With PBEsol, we obtain for Ti2CGe MAX phase (biaxial ε∥ = +1%, (0001) plane) an electrical resistivity at 300 K of 17 uOhm cm. Measurements on unstrained Ti2CGe (211 MAX phase, P63/mmc) find a resistivity of 30 μΩ cm (300 K). With PBEsol, we obtain for Ti2AlC MAX phase in P6_3/mmc an electrical resistivity at 300 K of 11 uOhm cm. As measured, Ti2AlC (P63/mmc) has a resistivity of 22.6 μΩ cm (298 K, electrical conductivity). Calculations on α-Pt2Si (at a pressure of 2 GPa) with PBEsol yield an electrical resistivity at 300 K of 4 uOhm cm. In experiments on Pt2Si (I4/mmm), the resistivity is 35.2 μΩ cm (film, 295 K, four-point probe). Calculations on D022 TaAl3 in I4/mmm (biaxial ε∥ = -1.2%, (110) plane) with PBEsol (remark: doubtful) yield an electrical resistivity at 300 K of 22 uOhm cm. Measurements on unstrained TaAl3 (I4/mmm) find a resistivity of 141.9 μΩ cm. With r²SCAN, we obtain for Cu in Fm-3m (+1.6% biaxial strain in the (001) plane, other dimensions held) an electrical resistivity at 300 K of 2 uOhm cm. Measurements on unstrained Cu (Fm-3m) find a resistivity of 1.75 μΩ cm (cold-worked). Calculations on rock-salt ScSe in Fm-3m with PBEsol (remark: doubtful) yield an electrical resistivity at 300 K of 50 uOhm cm. With r²SCAN, we obtain for rock-salt ScSb in Fm-3m an electrical resistivity at 300 K of 17 uOhm cm. With PBEsol, we obtain for ordered Hf0.5Zr0.5C in P4/nmm an electrical resistivity at 300 K of 16 uOhm cm. Calculations on B2 CoAl in Pm-3m (+2.25% uniaxial strain along [110], other dimensions held) with PBEsol yield an electrical resistivity at 300 K of 4 uOhm cm. In experiments on unstrained CoAl (Pm-3m), the resistivity is 14 μΩ cm (295 K). With PBEsol, we obtain for CrB-type CaSi an electrical resistivity at 300 K of 32 uOhm cm. When it is measured, the resistivity is 282 μΩ cm (polycrystal, 273 K). With PBEsol, we obtain for Ta in Im-3m an electrical resistivity at 300 K of 13 uOhm cm. In the lab, it shows a resistivity of 13.5 μΩ cm (body-centered cubic, 293 K). Calculations on TaN in P-62m (at 9 GPa) with r²SCAN yield an electrical resistivity at 300 K of 10 uOhm cm. Experimentally, TaN (ε, P-62m) at ambient pressure has a resistivity of 128 μΩ cm.